{"compound": "CaPdAgSi2", "space_group": "I-4m2", "method": "PET-OMat-S (machine-learned potential)", "remark": "without LO-TO splitting", "maximum zone-center phonon frequency (no LO-TO splitting) [cm^-1]": 408}
{"compound": "cubic CTa", "method": "MACE-MPA-0 (machine-learned potential)", "remark": "without LO-TO splitting", "maximum zone-center phonon frequency (no LO-TO splitting) [cm^-1]": 448}
{"compound": "C18H10Cl2N2O4", "space_group": "No. 14", "system": "at 3 GPa", "method": "r²SCAN+D3(BJ)", "remark": "without LO-TO splitting", "maximum zone-center phonon frequency (no LO-TO splitting) [cm^-1]": 3275}
{"compound": "Ag8Fe", "space_group": "No. 139", "method": "EAM (force field)", "remark": "not the ground state; without LO-TO splitting", "maximum zone-center phonon frequency (no LO-TO splitting) [cm^-1]": 186}
{"compound": "K2O4U", "space_group": "No. 65", "method": "HSE", "remark": "without LO-TO splitting", "maximum zone-center phonon frequency (no LO-TO splitting) [cm^-1]": 728}
{"compound": "C5Nb2Si2V", "space_group": "No. 156", "method": "PET-OMat-S (machine-learned potential)", "remark": "without LO-TO splitting", "maximum zone-center phonon frequency (no LO-TO splitting) [cm^-1]": 740}
{"compound": "NiOsPtRh", "space_group": "No. 47", "method": "SevenNet-0 (machine-learned potential)", "remark": "without LO-TO splitting", "maximum zone-center phonon frequency (no LO-TO splitting) [cm^-1]": 188}
{"compound": "I4In3K", "space_group": "No. 65", "method": "r²SCAN", "remark": "without LO-TO splitting", "maximum zone-center phonon frequency (no LO-TO splitting) [cm^-1]": 112}
{"compound": "Si-III", "method": "GFN1-xTB (tight binding)", "remark": "without LO-TO splitting", "maximum zone-center phonon frequency (no LO-TO splitting) [cm^-1]": 386, "measured": "Si (Fd-3m): highest zone-centre phonon = 523 cm⁻¹ (298 K, Raman scattering)"}
{"compound": "RbAgSiF6", "space_group": "P312", "method": "r²SCAN", "remark": "without LO-TO splitting", "maximum zone-center phonon frequency (no LO-TO splitting) [cm^-1]": 714}
{"compound": "Ag6SbPS6", "space_group": "R3", "method": "PET-OMAD-S (machine-learned potential)", "remark": "without LO-TO splitting", "maximum zone-center phonon frequency (no LO-TO splitting) [cm^-1]": 422}
{"compound": "C2TaTi3Tl2", "space_group": "No. 156", "method": "GGA-PBEsol", "remark": "without LO-TO splitting", "maximum zone-center phonon frequency (no LO-TO splitting) [cm^-1]": 662}
{"compound": "AlAs2Bi5In6", "space_group": "No. 8", "method": "SevenNet-0 (machine-learned potential)", "remark": "without LO-TO splitting", "maximum zone-center phonon frequency (no LO-TO splitting) [cm^-1]": 269}
{"compound": "Cs2ZnS2", "space_group": "Ibam", "method": "PET-OMAD-S (machine-learned potential)", "remark": "without LO-TO splitting", "maximum zone-center phonon frequency (no LO-TO splitting) [cm^-1]": 295}
{"compound": "CCl3F3Si", "space_group": "No. 12", "system": "at 3 GPa", "method": "rVV10", "remark": "without LO-TO splitting", "maximum zone-center phonon frequency (no LO-TO splitting) [cm^-1]": 1150}
{"compound": "AsIn3Sb2", "space_group": "No. 119", "method": "GGA-PBEsol", "remark": "without LO-TO splitting", "maximum zone-center phonon frequency (no LO-TO splitting) [cm^-1]": 194}
{"compound": "Li2Ge2Se3", "space_group": "C2/m", "method": "GGA-PBEsol", "remark": "without LO-TO splitting", "maximum zone-center phonon frequency (no LO-TO splitting) [cm^-1]": 396}
{"compound": "GeHfPt", "space_group": "No. 186", "method": "GGA-PBEsol", "remark": "without LO-TO splitting", "maximum zone-center phonon frequency (no LO-TO splitting) [cm^-1]": 219}
{"compound": "wurtzite SZn", "space_group": "No. 186", "method": "CHGNet 0.3.0 (machine-learned potential)", "remark": "without LO-TO splitting", "maximum zone-center phonon frequency (no LO-TO splitting) [cm^-1]": 250, "measured": "SZn (F-43m): highest zone-centre phonon = 277.5 cm⁻¹ (16 K, Raman scattering)"}
{"compound": "Tl6Zr", "space_group": "No. 225", "method": "DFT-LDA", "remark": "without LO-TO splitting", "maximum zone-center phonon frequency (no LO-TO splitting) [cm^-1]": 136}
{"compound": "La2Ir3CuGa4", "space_group": "P-4m2", "method": "GGA-PBEsol", "remark": "without LO-TO splitting", "maximum zone-center phonon frequency (no LO-TO splitting) [cm^-1]": 231}
{"compound": "Cd2HgSe2Te", "space_group": "No. 156", "method": "MACE-MPA-0 (machine-learned potential)", "remark": "without LO-TO splitting", "maximum zone-center phonon frequency (no LO-TO splitting) [cm^-1]": 168}
{"compound": "AlBr6Ca", "space_group": "No. 225", "method": "PET-MAD-S 1.6 (machine-learned potential)", "remark": "without LO-TO splitting", "maximum zone-center phonon frequency (no LO-TO splitting) [cm^-1]": 245}
{"compound": "CoHfIrSc", "space_group": "No. 216", "method": "GGA-PBEsol", "remark": "without LO-TO splitting", "maximum zone-center phonon frequency (no LO-TO splitting) [cm^-1]": 257}